PSe2Ti2, two-dimensional crystal, two layers, parallel, Se over P by LDA → average DOS within approximately ±0.2 eV of the Fermi level 0.417 states/eV per atom
Mn2Ga2Se5, sheet by rVV10 (remark: not the ground state) → average DOS within approximately ±0.2 eV of the Fermi level 0.280 states/eV per atom, max. atomic spin moment ms 4.260 Bohr magnetons
NbO8TaY2 (#82), 1 + 1 superlattice by SevenNet-0 (machine-learned potential) → highest Gamma-point phonon wavenumber of the calculated cell 781.4 cm⁻¹
PbGe5 (P21/m) by PBEsol → formation enthalpy 0.12 eV/atom
CGa2NZr6 (#12), 1 + 1 superlattice by PBEsol → average DOS within approximately ±0.4 eV of the Fermi level 0.641 states/eV per atom
In4TeS (Cm), 1 + 1 superlattice by PET-MAD-S 1.6 (machine-learned potential) → arithmetic mean of the Voigt and Reuss shear moduli 15.61 GPa, Hill Young's modulus EH 40.44 GPa, highest Gamma-point phonon wavenumber of the calculated cell 209.3 cm⁻¹, isotropic Poisson ratio (VRH) 0.295, longitudinal wave velocity of the polycrystalline aggregate 2.965 km/s, transverse sound velocity vt of the polycrystalline aggregate 1.599 km/s
zirconium(IV) selenide (#160) by rVV10 → computed band-gap energy 0.00 eV [measured: ZrSe2 (1T, P-3m1): band gap 1.1 eV]
A15 Nb3Sn (Pm-3n) by r2SCAN-L → computed band-gap energy 0.00 eV [measured: band gap 0 eV (A15, a metal, no gap)]
MoW (P4/nmm), 4 + 4 superlattice by OFR2 → average DOS within approximately ±0.4 eV of the Fermi level 0.565 states/eV per atom
Co2Ta2TiZr (#65), 1 + 1 superlattice by LDA → average DOS within approximately ±0.4 eV of the Fermi level 1.125 states/eV per atom
CsPt2Rb3Sb4 (#38) by vdW-DF (remark: doubtful: it includes the strain energy of another functional's geometry) → formation enthalpy -0.54 eV/atom
barium hydride iodide (#129) by r2SCAN → CBM effective mass 0.49 m0
CoPt3 (#221) by RPA@PBEsol (remark: doubtful: it includes the strain energy of another functional's geometry) → formation enthalpy -0.12 eV/atom
CCoIr2Mg (#123) by HSE06 (remark: doubtful) → max. atomic spin moment ms 1.877 Bohr magnetons
RuTe2 (Pa-3) by BEEF-vdW → volume 22.9 A^3/atom [measured: volume 21.75 Å³/atom (diffraction)]
Fe4NbPt2Ta (#123), 1 + 1 superlattice by PBEsol → net magnetic moment μ 0.68 μ_B/atom